InGa$_2$SbBi$_2$ (space group P3m1), -0.75% biaxial strain in the (0001) plane; GGA-PBEsol; cell volume per atom: 32.4 Å^3/atom
SrLi$_4$Se$_2$I$_2$ (space group P4/mmm); RPBE; calculated min. direct gap: 2.447 eV
Al$_2$Mo$_3$Ti$_3$C$_4$ (space group P3m1); PET-OMat-S (machine-learned potential); cell volume per atom: 12.5 Å^3/atom
Sr$_2$AlTaO$_6$ (strontium aluminum tantalate) (space group R$\bar{3}$); GGA-PBEsol (remark: without LO-TO splitting); highest optical phonon frequency at Γ: 858 1/cm
chalcopyrite cadmium silicon arsenide; GGA-PBE; cell volume per atom: 24.8 Å^3/atom
Zn$_5$Cu$_3$O$_8$ (space group Amm2); MACE-MPA-0 (machine-learned potential); cell volume per atom: 12.2 Å^3/atom
NbLaBa$_2$O$_6$ (space group C2/m), -3.6% biaxial strain in the (001) plane, other dimensions held; GGA-PBE; reciprocal of the direction-averaged inverse hole effective mass: 2.574 m0; energy relative to the unstrained structure: 37.24 meV per atom; direction-averaged in-plane stress σ$_{ip}$ (positive for tension): -10.81 GPa
SbScO$_3$ (space group P4mm); rev-vdW-DF2; average electron effective mass: 0.31 m0
BiAu$_2$Pd (space group P3m1), at 8 GPa; GGA-PBEsol (remark: doubtful); average v$_F$: 8.288 10⁵ m/s
ordered CuIn$_{0.5}$Al$_{0.5}$O$_2$ (space group R$\bar{3}$m); MACE-MPA-0 (machine-learned potential); lowest zone-center optical phonon frequency (negative if imaginary): 50.20 1/cm
ordered Sn$_{0.375}$Si$_{0.625}$ (space group Cm); r2SCAN+rVV10; density of states within about 0.2 eV of the Fermi energy: 0.115 states/eV per atom
WTa (space group Cmmm), +3% uniaxial strain along [100]; GGA-PBEsol; lowest zone-center optical phonon frequency (negative if imaginary): 141.2 1/cm
Cu$_3$CoW$_2$Ti$_2$ (space group I4mm); MACE-MPA-0 (machine-learned potential) (remark: without LO-TO splitting); highest optical phonon frequency at Γ: 239 1/cm
MoSSe, ultrathin sheet, -1% biaxial strain in its plane; PET-OMAD-S (machine-learned potential) (remark: without LO-TO splitting); highest optical phonon frequency at Γ: 426 1/cm
W2Cu3Co3 (space group Amm2); PET-OMat-S (machine-learned potential) (remark: without LO-TO splitting); highest optical phonon frequency at Γ: 259 1/cm
SnAs$_2$Se$_2$Te$_2$, ultrathin sheet, on the lattice of SnSb2Se2Te2; rVV10 (remark: doubtful); work function φ: 5.06 eV
NbZrHfN$_3$ (space group Imm2), +1.6% biaxial strain in the (001) plane; PET-OMAD-S (machine-learned potential); energy relative to the unstrained structure: 8.626 meV per atom; direction-averaged in-plane stress σ$_{ip}$ (positive for tension): 7.460 GPa
NbTa$_2$K$_3$O$_9$ (space group P4/mmm); AM05; calculated VBM–CBM gap: 1.59 eV
Zr$_2$PbBaO$_6$ (space group Pmm2); AM05; cell volume per atom: 14.6 Å^3/atom
SnFe$_2$PbO$_6$ (space group R3); PET-OMat-S (machine-learned potential); elastic modulus C$_{44}$: 42.56 GPa; Poisson's ratio (Voigt–Reuss–Hill average): 0.321; polycrystalline longitudinal sound velocity: 5.303 km s⁻¹; transverse wave speed c$_T$ in a polycrystalline solid: 2.721 km s⁻¹; θ$_D$ from elastic constants: 390.3 K
C11b AlCr$_2$; PET-OMat-S (machine-learned potential); formation enthalpy: -0.13 eV atom⁻¹ [experiment: formation enthalpy = -32.7 kJ/mol (C11)]
NaCl-type cesium iodide; WC (remark: without LO-TO splitting); highest optical phonon frequency at Γ: 60 1/cm [experiment: CsI (Pm-3m): highest zone-centre phonon = 63.7 cm⁻¹ (give or take 1.7)]
Cd$_2$Si$_2$P$_3$I$_3$ (space group Cm); MS2; density of states within about 0.2 eV of the Fermi energy: 0.158 states/eV per atom
MgSiPAs (space group R3m), +3% biaxial strain in the (0001) plane; GGA-PBEsol (remark: doubtful); energy relative to the unstrained structure: 11.21 meV per atom
TaNb2N3 (space group R32); GGA-PBE; cell volume per atom: 10.9 Å^3/atom
AlFeLa$_2$O$_6$ (space group I4/m), -1.5% biaxial strain in the (110) plane; GGA-PBE (remark: doubtful: the cells may be in different spin or electronic states, so their differences needn't come from the stated change); ρ$_{calc}$: 6.834 g/cc; average nearest-neighbour interatomic distance: 2.024 Å; minimum first-shell coordination distance d$_{min}$ of Fe: 1.924 Å; longest Fe bond length in the first coordination shell: 1.960 Å; strain perpendicular to the (110) plane: 0.018 %
In$_2$B$_2$N$_3$As (space group Cm), at 10 GPa; GGA-PBE; lattice constant a: 11.97 Å; lattice parameter b: 3.248 Å; cell parameter along the c axis: 5.472 Å; ρ$_{calc}$: 6.338 g/cc; average nearest-neighbour interatomic distance: 1.733 Å; minimum first-shell coordination distance d$_{min}$ of As: 2.082 Å
AlGa$_2$N$_3$ (space group P3m1), +3% uniaxial strain along [11-20]; PW91; cell volume per atom: 11.6 Å^3/atom
ordered In$_{0.5}$Ga$_{0.5}$Se$_{0.5}$Te$_{0.5}$, ultrathin sheet, +2.4% biaxial strain in its plane; SCAN; average electron effective mass: 0.18 m0
B4N3As (space group Cm), on the lattice of B4N3P; GFN1-xTB (tight binding); calculated VBM–CBM gap: 2.53 eV
HfSnSiO$_6$ (space group P2); LDA (remark: doubtful); reciprocal of the direction-averaged inverse hole effective mass: 2.804 m0
ordered Mg$_{0.6}$Cd$_{0.4}$O (space group I4/mmm), +1.2% biaxial strain in the (100) plane; GGA-PBE (remark: doubtful); reciprocal of the direction-averaged inverse hole effective mass: 0.678 m0